Formula & Symmetry & System & Theory & Remark & Result & experiment \\
\hline
hexagonal SrIn$_{2}$ & P6$_{3}$/mmc & - & r2SCAN & - & % change in a per 1% change in cell volume 0.25; percent expansion of the c axis for 1% volume expansion 0.49 & - \\
Ba2MnO3 & C2/c & - & r²SCAN+U & - & average frequency weighted by the Ba partial VDOS 101 cm^-1; average frequency weighted by the Mn partial VDOS 212 cm^-1; average frequency weighted by the O partial VDOS 304 cm^-1 & - \\
cubic CuMgCr$_{4}$Se$_{8}$ & F$\bar{4}$3m & - & r2SCAN & - & rms vibrational amplitude of copper along a single axis at T = 298 K 0.108 Å; rms vibrational amplitude of magnesium along a single axis at T = 298 K 0.105 Å; rms vibrational amplitude of chromium along a single axis at T = 298 K 0.091 Å; rms vibrational amplitude of selenium along a single axis at T = 298 K 0.092 Å & - \\
tetragonal CdZnGe$_{2}$As$_{4}$ & I$\bar{4}$ & - & HSE06 with spin–orbit coupling & - & intrinsic carrier concentration at 600 K 6.8e+15 per cm³; intrinsic carrier concentration at 900 K 1.5e+17 per cm³ & - \\
CdIn2GeAs4 & I-42m & - & r²SCAN with spin–orbit coupling & The undoped crystal's own electrons and holes change the coefficient by 10 μV/K or more up to 10¹⁸ per cm³ at 300 K, up to 10¹⁹ at 600 K and up to 10¹⁹ at 900 K, and the second set's often at heavier doping and lower temperature too. Those values, of which some even have their sign reversed, hang on the gap, and on giving electrons and holes the same relaxation time. r2SCAN usually makes a gap too narrow. HSE06 gives these bands a gap of 0.44 eV & intrinsic S at room temperature -145 μV/K; intrinsic S at 600 K -98 μV/K; intrinsic S at 900 K -80 μV/K & - \\
rhombohedral CdAlSbSe & R3m & CB electrons & HSE06 with spin–orbit coupling & - & absolute Seebeck coefficient S(T = 600 K) at doping level N = 1e+18 cm⁻³ -332 μV/K; absolute Seebeck coefficient S(T = 600 K) at doping level N = 1e+19 cm⁻³ -153 μV/K; absolute Seebeck coefficient S(T = 600 K) at doping level N = 1e+20 cm⁻³ -48 μV/K & - \\
triclinic La$_{2}$Mo$_{2}$O$_{9}$ & P1 & - & r2SCAN & signs depend on the cell's orientation & purely electronic Pockels coefficient r11 -0.65 pm/V; purely electronic Pockels coefficient r43 -0.27 pm/V; purely electronic Pockels coefficient r31 -0.21 pm/V; purely electronic Pockels coefficient r13 0.22 pm/V; purely electronic Pockels coefficient r22 -0.16 pm/V; purely electronic Pockels coefficient r42 0.14 pm/V & - \\
Ca3Al3SbSi2O14 & P321 & - & r2SCAN & - & % change in a per 1% change in cell volume 0.40; percent expansion of the c axis for 1% volume expansion 0.21 & - \\
beta-Cu$_{2}$HgI$_{4}$ & - & - & r²SCAN+rVV10 & - & mean atomic volume 32.1 A^3/atom & volume = 32.45 Å³/atom (diffraction) \\
SrWON2 & P1 & - & HSE06 with spin–orbit coupling & - & intrinsic S(900 K) along the σ$_{max}$ axis -373 μV/K; Seebeck coefficient S of the undoped material at 900 K along the axis of second-highest conductivity -568 μV/K; Seebeck coeff. (intrinsic, 3rd most conductive direction, 900 K) 874 μV/K & - \\
monoclinic Fe$_{2}$Se$_{3}$S & Pm & temp. 300 K & r2SCAN & - & wavenumber below which modes carry 50% of the heat in a polycrystal with 100 nm grains 127 cm^-1; wavenumber below which modes carry 90% of the heat in a polycrystal with 100 nm grains 226 cm^-1 & - \\
triclinic PrB$_{2}$O$_{4}$Cl & P$\bar{1}$ & temp. 600 K & r2SCAN & - & lattice thermal conductivity κ$_{L}$ of an individual 100 nm crystallite along the a axis 5.0 W/(m·K); b-axis lattice thermal conductivity of a single 100 nm grain 1.6 W/(m·K); phonon thermal conductivity in the c direction inside one 100 nm grain 0.95 W/(m·K) & - \\